When Hf2S (P6_3/mmc, no. 194) ((10-10)-plane biaxial strain: +2.4%, cell clamped out of plane) is calculated with mBEEF (remark: doubtful), the N(E) within ~0.2 eV of EF is 0.488 states/eV per atom.

When InSeH (P-1, no. 2) is calculated with rVV10, the frequency of the lowest Γ-point optical mode (negative values denote imaginary frequencies) is -61.88 1/cm.

We ran HSE06 on BaTa2O6 (P-31m) (+1.6% biaxial strain in the (0001) plane, other dimensions held) and found that its computed band gap is 5.67 eV. When unstrained BaTa2O6 (orthorhombic) is measured, the band gap is 4.1 eV.

When CdBeSe2 (Cm) is calculated with PET-OMAD-S (machine-learned potential) (remark: without LO-TO splitting), the ω_max(Γ) is 499 1/cm.

When Nb2S (P4/nmm, no. 129) (+1% uniaxial strain parallel to [110]) is calculated with GFN1-xTB (tight binding) (remark: doubtful: it relaxed to a cell whose proportions differ from the given one's by over 8%), the frequency of the lowest Γ-point optical mode (negative values denote imaginary frequencies) is 38.93 1/cm.

When Cd3Zn2STe4 (Cm, no. 8) is calculated with PBEsol (remark: without LO-TO splitting), the ω_max(Γ) is 286 1/cm.

When MnPtBr6 (R-3, no. 148) is calculated with r2SCAN+rVV10, the atomic volume is 25.6 Å³/atom.

We ran r2SCAN on rhombohedral BaTiO3 (R3m) (+1.5% uniaxial strain along [11-20]) and found that its unit-cell parameter c is 6.986 Å, its mass density is 5.901 g/cm³, its average distance from each atom to its closest neighbor is 2.058 Å, its d_min(O–first shell) is 1.848 Å, its largest O–ligand distance in the first coordination shell is 2.235 Å and its mean ε_trans is -0.357 %. Experimentally, unstrained BaTiO3 (R3m) has a = 5.654, c = 6.954 Å (diffraction). Experimentally, unstrained BaTiO3 (tetragonal, P4mm) has a density of 6.08 g/cm³ (293 K).